Calculated properties

RhCo₃Pt₂ (P2/m, No. 10) by PBEsol+DMFT -> largest lasting moment of a d shell in the paramagnet 1.097 μB, largest instantaneous moment of a d shell 1.760 μB, mass enhancement of the quasiparticles 2.343
PbSi3C3Sn (Pm), +1% biaxial strain in the (001) plane by DFT-r2SCAN -> density of states within about 0.2 eV of the Fermi level 0.287 states/eV per atom, energy relative to the unstrained cell 2.161 meV/atom, mean in-plane stress, positive in tension 2.217 GPa
alpha-GeSe, (001)-plane biaxial strain: -1.5% by rVV10 (remark: without LO-TO splitting) -> top optical phonon 215 cm⁻¹ [measured: unstrained GeSe (gamma, hexagonal layered, P63mc): highest zone-centre phonon = 269 cm⁻¹ (Raman spectroscopy)]
beta-BeO by LDA+U (remark: without LO-TO splitting) -> top optical phonon 989 cm⁻¹ [measured: BeO (bromellite, P63mc): highest zone-centre phonon = 1097 cm⁻¹ (Raman)]